Simulation summary

| compound | space group | system | functional | remark | result | observed |
|---|---|---|---|---|---|---|
| SnZr3 | Pm-3m, No. 221 | - | PBEsol+SOC | - | density of states within about 0.2 eV of the Fermi level 1.274 states/eV per atom; mean Fermi velocity 3.044 10⁵ m/s | - |
| MoW2Ta | Pm, No. 6 | - | PBEsol+DMFT | - | largest lasting moment of a d shell in the paramagnet 0.000 μB; largest instantaneous moment of a d shell 1.727 μB; mass enhancement of the quasiparticles 1.024 | - |
| PtS | P42/m, No. 84 | - | GFN1-xTB (tight binding) | without LO-TO splitting | top optical phonon 371 cm⁻¹ | - |
| Zr3HfSc | Cm, No. 8 | - | PBEsol | - | density of states within about 0.4 eV of the Fermi level 1.390 states/eV per atom; shear modulus (Hill average) 36.45 GPa; Young's modulus (Hill average) 96.27 GPa; highest zone-centre vibration of the computed cell 200.7 cm⁻¹; energy of mixing from ScZr4 and ScHf4 in the I4/m structure -0.142 meV/atom; Poisson's ratio (Hill average) 0.321 | - |
| ordered ZnS0.5Te0.5 | P-4m2, No. 115 | -0.8% uniaxial strain along [001] | DD-PBE0 | - | calculated smallest direct gap 1.793 eV | - |
| CaC2 | P42/mnm, No. 136 | - | LC-ωPBE | - | calculated smallest direct gap 8.666 eV | - |
| Al3SbS4Se2 | Cm, No. 8 | - | SevenNet-0 (machine-learned potential) | - | shear modulus (Hill average) 10.65 GPa; Young's modulus (Hill average) 27.23 GPa; Poisson's ratio (Hill average) 0.279; longitudinal speed of sound in a polycrystal 3.367 km/s; transverse speed of sound in a polycrystal 1.866 km/s; elastic Debye temperature 207.4 K | - |
| Al3InSc2N6 | P-3m1, No. 164 | +1.6% biaxial strain in the (0001) plane | SCAN0 | - | calculated smallest direct gap 4.396 eV; energy relative to the unstrained cell 9.101 meV/atom; mean in-plane stress, positive in tension 9.370 GPa | - |
| 1T-VSe2 | - | +2% uniaxial strain along [0001], other dimensions held | r2SCAN+D3(BJ) | without LO-TO splitting | top optical phonon 316 cm⁻¹ | - |
| Al3AuCa3Si2 | P-62m, No. 189 | - | PBEsol | doubtful | resistivity at 300 K 76.7 μΩ cm | - |
| Ir2BaSi2 | I4/mmm, No. 139 | - | PBEsol | - | resistivity at 300 K 18.6 μΩ cm | - |
| CsIBr2 | P63/mmc, No. 194 | - | HSE06 | - | calculated smallest direct gap 3.232 eV; hole mass (harmonic mean over directions) 2.177 m_e | - |
| ZrGe | P63/mmc | - | PBEsol | - | resistivity from phonons at 300 K (in the basal plane) 31.10 μΩ cm; resistivity from phonons at 300 K (along c) 22.65 μΩ cm; electron-phonon coupling constant λ 0.246; electrons' mean free path at 300 K 10.09 nm | ZrGe (Pnma): resistivity 61.8 μΩ cm (298 K) |
| AlBP2 | Pmn21 | +2.4% uniaxial strain along [001], other dimensions held | HSE06 | - | calculated smallest direct gap 1.478 eV | - |
| SnPd5P | P4/mmm, No. 123 | - | rev-vdW-DF2 | - | density of states within about 0.2 eV of the Fermi level 0.441 states/eV per atom | - |
| zincblende AlAs | F-43m, No. 216 | +0.75% biaxial strain in the (110) plane | rSCAN | - | volume 23.1 Å³ per atom | unstrained AlAs (F-43m): volume 22.67 Å³/atom (diffraction) |
| LiRhAl2 | Fm-3m | - | HISS | - | density of states within about 0.2 eV of the Fermi level 0.288 states/eV per atom; mean Fermi velocity 10.52 10⁵ m/s | - |
| AlHg3La | I4mm, No. 107 | - | HSE06 | - | density of states within about 0.2 eV of the Fermi level 0.340 states/eV per atom | - |
| ZnFe6Ge | P4/mmm, No. 123 | -1.6% biaxial strain in the (001) plane | r2SCAN | - | strain normal to the (001) plane 2.430 % | - |
| CoPt8 | I4/mmm | - | HSE06 | - | net moment 0.57 μB per atom | - |
| GaBaBO3F2 | P63/m, No. 176 | - | HSE03 | - | calculated smallest direct gap 7.309 eV | - |
| AlCoSi | F-43m, No. 216 | - | PBEsol | - | energy of formation -0.46 eV per atom | - |
| Zr3HfS3Se5 | P3m1, No. 156 | - | rVV10 | - | energy of formation -1.45 eV per atom | - |
| NbPO5 | P4/nmm | +1.6% biaxial strain in the (100) plane | HSE06 | - | calculated band gap 4.96 eV | - |